crystal, space group, case, functional, remark, result, observed
LuLiS₂, No. 166, "neutral O interstitial (Oᵢ), 28 atoms per supercell", HSE06, -, theoretical widest gap in the density of states around EF 3.048 eV; theoretical energy gap between occupied and unoccupied states 3.048 eV, -
Rh₃Mn₂Ge, No. 65, "(010) surface plane, 19.2 Å thick film", HSE06, -, E_vac − EF 4.5 eV, -
Cu₂Ag₇, No. 164, "Pt at the Ag position (Pt_Ag) (site 2 of 4), substituted fraction x = 1/28", PBEsol, -, energy of substitution -0.3 eV, -
Ba5In2Sn, Fmmm, "Si substituting for Sn, 1 in 4", optPBE-vdW, -, energy of substitution 1.0 eV, -
TiSi₄C₅, No. 44, "neutral vacancy on the Ti sublattice (V_Ti), relative to the pure elements, supercell of 50 atoms", r2SCAN+rVV10, doubtful: it includes the strain energy of another functional's geometry, formation energy 6.7 eV, -
tetradymite-type Sb₂SeTe₂, -, "Al at the Sb position (Al_Sb), x_Al = 12.5%", rev-vdW-DF2, -, theoretical widest gap in the density of states around EF 0.282 eV; theoretical energy gap between occupied and unoccupied states 0.282 eV, "undoped Sb2SeTe2 (R-3m): band gap = 0.34 eV (296 K, optical transmission)"
AlRhRuTi, No. 216, "Ga at the Al position (Ga_Al), substituted fraction x = 1/8", r2SCAN+SOC, -, energy of substitution 0.6 eV, -
AuPdPt₂Mg₄, No. 166, "Cu at the Pt position (Cu_Pt), substituted fraction x = 1/8", r2SCAN+SOC, -, mean density of states in a window of roughly ±0.4 eV centred on EF 0.320 states/eV per atom, -